Ba5Si3 (P4/ncc): theory against experiment

Formation energy: calculated: DFT-PBE -0.331 eV/atom; MACE-MPA-0 (machine-learned potential) -0.338 eV/atom; DFT (r2SCAN) -0.46 eV/atom; SevenNet-0 (machine-learned potential) -0.423 eV/atom; DFT-PBEsol -0.396 eV/atom | lab: -339.2 kJ/mol, or -0.4394 eV/atom (formation enthalpy, powder, Knudsen effusion vapour pressures); -339 kJ/mol, or -0.439 eV per atom (formation enthalpy, give or take 0.054, by Knudsen effusion)
Volume: calculated: DFT (r2SCAN) 37.51 Å³/atom | lab: 36.77 Å³/atom (diffraction); 36.84 Å³/atom (298 K, diffraction)
Lattice constant a: calculated: DFT-PBE 8.512 Å; DFT (r2SCAN) 8.523 Å | lab: 8.465 Å (298 K, diffraction); 8.436 Å (diffraction)